Simulation summary

Compound & Symmetry & Case & Functional & Remark & Result & measured \\
\hline
phosphorus pentabromide (PBr$_{5}$) & No. 129 & - & r²SCAN+D3(BJ) & - & ΔE$_{f}$ -0.43 eV/atom & PBr5 (Pbcm): formation enthalpy -269.9 kJ/mol (298.15 K) \\
Li$_{4}$Pd$_{2}$GaAl intermetallic & No. 187 & - & mBEEF & - & density of states N(E) averaged over approximately E$_{F}$ ± 0.2 eV 0.393 states/eV per atom & - \\
AlB$_{4}$N$_{5}$ & No. 119 & - & DFT-LDA & - & conduction-band effective mass 0.50 m0 & - \\
PbBi2S4 & Cmcm & - & GGA-PBEsol & doubtful & directional harmonic mean hole mass ⟨1/m$_{h}$*⟩⁻¹ 0.470 m0 & - \\
BaSrHgSn & F-43m & - & PET-OMAD-S (machine-learned potential) & - & bulk modulus B 30 GPa & - \\
Bi2Te3 & I41md & - & r²SCAN & doubtful: it relaxed to a cell whose proportions differ from the given one's by over 8% & calculated minimum direct energy gap 0.968 eV & Bi2Te3 (R-3m): smallest direct gap 0.18 eV \\
VCu$_{2}$Ge (vanadium copper germanide) & No. 139 & under uniaxial strain of -1% in the [110] direction & SevenNet-0 (machine-learned potential) & - & volume per atom 13.1 Å³/atom & - \\
In$_{2}$Zn$_{5}$ intermetallic & No. 166 & - & PET-OMAD-S (machine-learned potential) & - & ΔE$_{f}$ 0.09 eV/atom & - \\
VCoSi (vanadium cobalt silicide) & No. 216 & - & GGA-PBEsol & - & ΔE$_{f}$ -0.59 eV/atom & - \\
CrInF6 & R-3 & - & GGA-PBEsol & - & density 4.446 g/cm3; mean nearest-neighbor separation 1.928 Å; cell parameter a 5.118 Å; lattice constant c 13.87 Å; average of the 6 shortest interatomic distances from the In site 2.087 Å & - \\
C$_{10}$H$_{10}$F$_{6}$IN$_{2}$P & No. 12 & -0.5% equibiaxial strain in (100) & r²SCAN+D4 & - & volume per atom 11.8 Å³/atom & unstrained C10H10F6IN2P (C2/m): volume 12.43 Å³/atom (170 K, diffraction) \\
MgPtNiIn & F-43m & +1% uniaxial strain along [111] & optB88-vdW & - & volume per atom 16.3 Å³/atom & - \\
RbKMoCl$_{4}$Br$_{2}$ & No. 5 & under uniaxial strain of +2.4% in the [001] direction & HSE & - & calculated electronic band gap 1.29 eV & - \\
Cu2ZnSiSe4 & Pmn21 & at 2 GPa & MS-PBEl & - & photon energy at which the absorption coefficient reaches 10 μm⁻¹ 2.528 eV; optical reflectance for 589 nm light 28.25 %; RI at 589 nm 3.250; imaginary refractive index (589 nm) 0.237; RI at 193 nm 2.220; imaginary refractive index (193 nm) 2.092 & - \\
tricalcium tungstate (Ca$_{3}$WO$_{6}$) & No. 14 & - & HSE & - & photon energy at which the absorption coefficient reaches 10 μm⁻¹ 5.046 eV; optical reflectance for 589 nm light 11.98 %; RI at 589 nm 2.059; imaginary refractive index (589 nm) 0.000; RI at 193 nm 1.828; imaginary refractive index (193 nm) 1.575 & - \\
rutile SnO2 & P42/mnm & -2.25% biaxial strain in the (100) plane & HSEsol & - & calculated minimum direct energy gap 3.085 eV & unstrained SnO2 (P42/mnm): band gap 3.47 eV (298 K) \\
PdPtTi$_{2}$ intermetallic & No. 6 & - & GGA-PBEsol & - & density of states N(E) averaged over approximately E$_{F}$ ± 0.2 eV 1.001 states/eV per atom; ⟨v$_{F}$⟩ 3.137 10⁵ m/s & - \\
NbRuCoGa & F-43m & on the lattice of NbRuCoAl & DFT-LDA & - & calculated electronic band gap 0.00 eV & - \\
FeRhNi$_{6}$ intermetallic & No. 69 & - & r²SCAN & - & density of states N(E) averaged over approximately E$_{F}$ ± 0.2 eV 0.969 states/eV per atom; spin polarization near the Fermi level -70.51 %; maximum atom-resolved spin moment 3.132 Bohr magnetons & - \\
LiAgCrO$_{4}$ (lithium silver chromium oxide) & No. 82 & - & r²SCAN & - & photon energy at which the absorption coefficient reaches 10 μm⁻¹ 1.937 eV; optical reflectance for 589 nm light 29.17 %; RI at 589 nm 3.054; imaginary refractive index (589 nm) 0.901; RI at 193 nm 1.799; imaginary refractive index (193 nm) 0.980 & - \\
Ti$_{2}$AlC MAX phase & - & under uniaxial strain of -1% in the [0001] direction & PBEsol+DMFT & - & maximum PM-phase persistent d-shell moment 0.020 Bohr magnetons; instantaneous d-shell moment (maximum over sites) 1.554 Bohr magnetons; quasiparticle mass enhancement 1.102 & - \\
In$_{4}$Ga$_{3}$P$_{5}$As$_{2}$ & No. 160 & - & r²SCAN & - & ΔE$_{f}$ -0.06 eV/atom & - \\
Nb2CrB6 & P6/mmm & - & MS-PBEl & - & total magnetic moment per atom 0.21 Bohr magnetons per atom & - \\
La2GaTe & P4/mmm & - & PET-MAD-S 1.6 (machine-learned potential) & - & bulk modulus B 52 GPa & - \\
K$_{2}$CdGe (potassium cadmium germanide) & No. 63 & - & r²SCAN50 & - & calculated minimum direct energy gap 2.384 eV & - \\
AmNTe & P4/nmm & - & rVV10 & - & volume per atom 21.0 Å³/atom & - \\
TiAu$_{4}$ intermetallic & No. 87 & - & GGA-PBEsol & - & calculated electronic band gap 0.00 eV & - \\
Mn2RhSe4 & C2/m & spins parallel & HSE & - & calculated electronic band gap 0.00 eV & - \\
VWFe intermetallic & No. 129 & - & TM & doubtful & ΔE$_{f}$ -0.06 eV/atom & - \\
ZrAu$_{2}$Al intermetallic & No. 194 & -2.4% (0001) biaxial strain, out-of-plane dimension fixed & r²SCAN & - & density of states N(E) averaged over approximately E$_{F}$ ± 0.2 eV 0.518 states/eV per atom; strain-induced change in total energy 24.71 meV per atom; half-trace of the in-plane stress tensor (compression negative) -9.420 GPa & - \\
C$_{2}$H$_{2}$N$_{2}$S & No. 62 & P = 4 GPa & PBE0 & - & calculated electronic band gap 3.73 eV & - \\
La$_{3}$PdNi$_{2}$ intermetallic & No. 123 & - & MACE-MPA-0 (machine-learned potential) & - & C44 3.99 GPa; ν (Hill average) 0.426; longitudinal wave speed c$_{L}$ in a polycrystal 3.041 km/s; aggregate shear-wave velocity V$_{S}$ 1.092 km/s; Debye characteristic temperature from elastic data 129.3 K & - \\